Computed values

formula & symmetry & experiment & functional & calculated band-gap energy [eV] \\
\hline
Ba$_{2}$ScTaO$_{6}$ & P4/mmm, no. 123 & Ba2ScTaO6 (Fm-3m): band gap 4.66 eV (powder, diffuse reflectance) & DFT (PBEsol) & 1.07 \\
wurtzite CdS & P6$_{3}$mc, no. 186 & band gap 2.45 eV (wurtzite) & DFT (PBEsol) & 1.05 \\